DFT results

calcium ruthenium oxide CaRu2O6 [P-31m] | PBEsol (remark: without LO-TO splitting) | highest phonon wavenumber at q = 0 (without LO–TO splitting): 633 cm⁻¹
ScZrCu10 intermetallic [Pmmm], neutral interstitial B, 24 atoms per supercell | r2SCAN | N(E) within ~0.4 eV of E_F: 0.523 states/eV per atom
SrPd5Bi2 intermetallic [Immm], (001) slab, 5.7 Å thick layer | mTASK | E_vac − E_F: 3.9 eV
CrAl intermetallic [P4/nmm], neutral Al vacancy defect, Al-rich case, periodic cell with 32 atoms | PBEsol | E_f: 2.5 eV
magnesium lanthanum silver silicide MgLaAgSi2 [I-4m2], (100) slab, 6.4 Å thick layer | PBEsol | γ_surf: 1.3 J/m²
yttrium copper selenide YCuSe2 [P3m1] | N12-SX | calculated bandgap: 2.1 eV
zirconium copper arsenide Zr2CuAs4 [P-4m2], Sn atom occupying an As lattice site (site 1 of 3), 1/16 substitution | vdW-DF3-opt1 | N(E) within ~0.4 eV of E_F: 0.269 states/eV per atom
SrY4In5 [P4/mmm], (110) surface, 8.0 Å film | PBEsol | E_vac − E_F: 3.7 eV
Zr2Co2Au intermetallic [P4/mbm], (100) slab, 3.4 Å thick layer | PBEsol | N(E) within ~0.2 eV of E_F: 1.100 states/eV per atom | spin polarization ratio near the Fermi energy: -14.78 % | largest local magnetic moment (spin contribution): 0.459 Bohr magnetons
Ag2SnS2Se [Cmc21] | vdW-DF3-opt1 (remark: doubtful: it includes the strain energy of another functional's geometry) | formation energy from the elements: -0.2 eV/atom
silver fluoride AgF2 [Pbcn] | r2SCAN | mean atomic volume: 14 Å3/atom; vs observed: AgF2 (Pbca): volume = 13.59 Å³/atom (diffraction)
PdAu2Sn2 intermetallic [C2/c], (001) slab, 9.8 Å thick layer | rev-vdW-DF2 (remark: doubtful) | N(E) within ~0.2 eV of E_F: 0.500 states/eV per atom
Ta2RuNi5 intermetallic [Cmmm] | SevenNet-l3i5 (machine-learned potential) | θ_D from the mean sound velocity: 328.2 K
iridium cobalt silicide Ir3CoSi2 [Pmc21], (110) slab, 6.9 Å thick layer | PBEsol | E_vac − E_F: 5.1 eV
Rb2VF2Cl4(110) [C2/m], 11.2 Å thick layer | LDA+U | net magnetization: 0.1 Bohr magnetons per atom
NbSe2I2, neutral Se vacancy (site 1 of 2) in a sheet, 30-atom cell | r2SCAN | thickness d from the bottommost to the topmost atom: 4.563 Å | greatest distance moved by any host atom: 1.273 Å